DFT results

At the HSEsol level, HfSi2Ge3 (Cm) shows a calculated VBM–CBM gap of 0.00 eV. At the hybrid DFT (HSE06) level, Sb2Se2Te (R-3m) shows a calculated VBM–CBM gap of 0.40 eV. At the rev-vdW-DF2 level, a sheet of BiAs2SbSe3Te3 shows a calculated VBM–CBM gap of 0.67 eV. According to LDA+SOC, MnSb (P63/mmc) has a calculated VBM–CBM gap of 0.00 eV. At the DFT-PBE level, Ba1 Ca1 Nb2 O6 (Pmm2, #25) shows a calculated VBM–CBM gap of 0.00 eV. According to hybrid DFT (HSE06), Se1 Sn1 Te2 Zn2 (P-3m1, #164) has a calculated VBM–CBM gap of 0.00 eV. According to r²SCAN+rVV10, diplatinum silicide (P63/mmc, #194) (4 GPa) has a calculated VBM–CBM gap of 0.00 eV. At the hybrid DFT (HSE06) level, cubic strontium titanate (Pm-3m, #221) shows a calculated VBM–CBM gap of 3.18 eV. In the lab, it shows a band gap of 3.3 eV (perovskite). According to DFT (r2SCAN), chromium trioxide (Ama2, #40) (+1.5% strain along [001], no Poisson relaxation) has a calculated VBM–CBM gap of 2.13 eV. When unstrained CrO3 (Ama2) is measured, the optical gap is 2.0 eV (crystalline). According to DFT (LDA), Re2 Si1 (P63/mmc, #194) has a calculated VBM–CBM gap of 0.00 eV. According to DFT-PBEsol, Cl1 Ga3 O4 (P4/mmm, #123) (remark: doubtful: the gap is so narrow that the bands may be crossed or inverted) has a calculated VBM–CBM gap of 0.11 eV. According to GW (G0W0@PBE), rhombohedral germanium selenide has a calculated VBM–CBM gap of 0.48 eV. As measured, GeSe (orthorhombic distorted rocksalt, Pnma) has a band gap of 1.1 eV.